PBE gives AuCrTe2 (space group P-3m1) a magnetic moment of 0.0 μB per atom.
In the lab, Bi2Se3 (Pnma) shows a = 11.83, b = 4.09, c = 11.62 Å (diffraction, on the paper's own axes). In the lab, unstrained Bi2Se3 (tetradymite, R-3m) shows a density of 7.51 g/cm³. PBE+D3(BJ) predicts that bismuth selenide (Bi2Se3) (space group Pnma) (-2.4% isotropic strain within the (010) plane) has an a of 11.38 Å, a lattice parameter b of 4.199 Å, a cell parameter along the c axis of 11.16 Å, a D_calc of 8.162 g/cc, an average distance from each atom to its closest neighbor of 2.819 Å and a smallest first-neighbour distance of selenium of 2.765 Å.
PBE predicts that hexagonal close-packed aluminum (under biaxial strain of +1% in the (0001) plane, other dimensions fixed) (remark: without LO-TO splitting) has an ω_max(Γ) of 296 cm^-1.
PBE gives Ge2SiC (space group P-4m2) (+1% isotropic strain within the (001) plane) a volume per atom of 17 Å³ per atom.
PBEsol predicts that GeSi2 (space group C2/m) (-3% isotropic strain within the (001) plane) (remark: without LO-TO splitting) has an ω_max(Γ) of 525 cm^-1.
r2SCAN gives ordered Hf0.2Zr0.8N (space group I4/m) a volume per atom of 12 Å³ per atom.
PBE predicts that CoRh (space group C2/m) has a formation energy per atom of 0.1 eV/atom.
LDA gives ordered Sn1.5Si1.5N4 (space group Pm) (under biaxial strain of +2.4% in the (010) plane, other dimensions fixed) (remark: doubtful) a direction-averaged hole mass m_h (harmonic mean) of 2.013 m_0.